{"compound": "monoclinic ordered Hf₀.₅Ti₀.₅O₂", "space_group": "C2/m, No. 12", "method": "RPBE", "E_form [eV/atom]": -3.16, "experiment": "Hf0.5Ti0.5O2 (orthorhombic alpha-PbO2 type, disordered, Pbcn): formation enthalpy = -3.513 eV/atom (powder, 298 K, oxide-melt solution calorimetry with tabulated oxide enthalpies)"}
{"compound": "monoclinic TiWGe₂Si₂", "space_group": "C2, No. 5", "method": "MACE-MPA-0 (machine-learned potential)", "E_form [eV/atom]": -0.29}
{"compound": "θ-CuGa₂", "method": "PET-OMat-S (machine-learned potential)", "E_form [eV/atom]": -0.08}
{"compound": "rhombohedral Be₂Pb₂AsP₃", "space_group": "R3m, No. 160", "method": "PET-OMAD-S (machine-learned potential)", "E_form [eV/atom]": 0.10}
{"compound": "MgZnO2", "space_group": "R-3m", "method": "PBEsol", "E_form [eV/atom]": -2.06}
{"compound": "monoclinic ordered Hf₀.₇₅Zr₀.₂₅Se₂", "space_group": "P2/m, No. 10", "method": "PET-OMAD-S+D3(BJ) (machine-learned potential)", "E_form [eV/atom]": -1.31}
{"compound": "Janus SnSSe", "method": "rev-vdW-DF2", "E_form [eV/atom]": -0.41}
{"compound": "orthorhombic ordered Cs₀.₅Rb₀.₅O", "space_group": "Imm2, No. 44", "method": "MS2", "remark": "doubtful: it includes the strain energy of another functional's geometry", "E_form [eV/atom]": -1.08}
{"compound": "rhombohedral LaCuO₃", "space_group": "R3̄c, No. 167", "method": "LDA", "remark": "doubtful: it includes the strain energy of another functional's geometry", "E_form [eV/atom]": -2.30}
{"compound": "monoclinic TiSiO₄ (titanium orthosilicate)", "space_group": "P2, No. 3", "method": "PBEsol", "E_form [eV/atom]": -2.93}
{"compound": "monoclinic Bi₃Sb₃SeS₂Te₆", "space_group": "Cm, No. 8", "method": "PBE+D3(BJ)", "E_form [eV/atom]": -0.26}
{"compound": "Sb2SeTe2", "space_group": "R3m", "system": "sheet, 1 layer", "method": "PET-MAD-S 1.6 (machine-learned potential)", "remark": "doubtful: it includes the strain energy of another functional's geometry", "E_form [eV/atom]": -0.15}
{"compound": "orthorhombic Ta₂NbN₅", "space_group": "Cmc2₁, No. 36", "method": "PBEsol", "E_form [eV/atom]": -1.13}
{"compound": "trigonal GeSi₂", "space_group": "P3m1, No. 156", "method": "LDA", "remark": "doubtful: it includes the strain energy of another functional's geometry", "E_form [eV/atom]": 0.02}
{"compound": "CrB-type strontium monosilicide", "method": "PBEsol", "remark": "doubtful: it includes the strain energy of another functional's geometry", "E_form [eV/atom]": -0.51, "experiment": "formation enthalpy = -103.4 kJ/mol (powder, 298 K, Knudsen effusion mass spectrometry and weight loss)"}
{"compound": "trigonal ordered Sn₀.₂₅Si₀.₇₅", "space_group": "P3m1, No. 156", "method": "SevenNet-0 (machine-learned potential)", "E_form [eV/atom]": 0.13}